{"formula": "orthorhombic IrPTe (010)", "sg": "Pca2₁", "case": "6.1 Å film", "xc": "SCAN+rVV10", "ionisation energy [eV]": 5.3}
{"formula": "hexagonal Nb₄GaC₂P", "sg": "P6̄m2", "xc": "r²SCAN+rVV10+SOC", "D(E) averaged from about 0.4 eV below to about 0.4 eV above E_F [states/eV per atom]": 0.365}
{"formula": "Sn3AsTe2", "sg": "I4/mmm", "case": "(110) surface, 9.1 Å film", "xc": "LDA", "D(E) averaged from about 0.2 eV below to about 0.2 eV above E_F [states/eV per atom]": 0.508}
{"formula": "MgRhPdZn", "sg": "F-43m", "xc": "GGA-PBEsol", "remark": "without LO-TO splitting", "top zone-centre optical mode [cm⁻¹]": 308}
{"formula": "cubic YPo", "sg": "Fm3̄m", "xc": "r²SCAN", "lattice constant a [angstrom]": 6.336, "density [g/cm^3]": 7.779, "mean NN distance [angstrom]": 3.168, "minimum atomic pair distance r_min [angstrom]": 3.168, "lab value": "a = 6.251 Å (diffraction)"}
{"formula": "CuAlSe2", "sg": "P42/m", "case": "neutral Al-on-Se antisite, 32-atom cell", "xc": "r²SCAN", "computed largest spacing between adjacent energy levels near the Fermi level [eV]": 0.560, "computed electronic gap between occupied and empty levels [eV]": 0.339, "lab value": "undoped CuAlSe2 (I-42d): band gap 2.67 eV (direct)"}
{"formula": "rhombohedral Ce₂SeF₄", "sg": "R3̄m", "xc": "GGA-PBEsol", "ΔH_f [eV atom⁻¹]": -3.4}
{"formula": "VNbCSn", "sg": "P-6m2", "case": "(11-20) surface, 6.3 Å film", "xc": "r²SCAN", "electron work function [eV]": 3.9}
{"formula": "FeSi-type RuSi", "sg": "P213", "case": "Rh substituting for Ru, 1 in 16", "xc": "GGA-PBEsol", "substitution energy [eV]": -0.1}
{"formula": "tetragonal Au₅InGe", "sg": "P4/mmm", "case": "Sn-on-In substitution (Sn_In), 1 in 4", "xc": "PET-OMat-S (machine-learned potential)", "substitution energy [eV]": 0.2}
{"formula": "tetragonal KLiZnTe₂ (100)", "sg": "I4̄m2", "case": "4.3 Å film", "xc": "r²SCAN", "ionisation energy [eV]": 4.8}
{"formula": "Al2Te3", "sg": "Cc", "case": "(010) surface, 12.7 Å film", "xc": "r²SCAN", "EA [eV]": 3.9}
{"formula": "CaYAuGe", "sg": "F-43m", "case": "Si substituting for Ge, 1 in 8", "xc": "r²SCAN", "lattice constant a [angstrom]": 7.180, "average of the 8 shortest interatomic distances from the doping site [angstrom]": 3.099, "ΔV/V (per-atom volumes) [%]": -0.154}
{"formula": "orthorhombic LaIrIn₂", "sg": "Cmcm", "xc": "rev-vdW-DF2", "D(E) averaged from about 0.2 eV below to about 0.2 eV above E_F [states/eV per atom]": 0.540}
{"formula": "trigonal HfTi₄S₄Se₆", "sg": "P3m1", "xc": "r²SCAN+D3(BJ)", "D(E) averaged from about 0.4 eV below to about 0.4 eV above E_F [states/eV per atom]": 0.288}
{"formula": "tetragonal Sn₂HgS₃", "sg": "I4/mmm", "xc": "SevenNet-l3i5 (machine-learned potential)", "frequency of the lowest Γ-point optical mode (negative values denote imaginary frequencies) [cm⁻¹]": -83.16}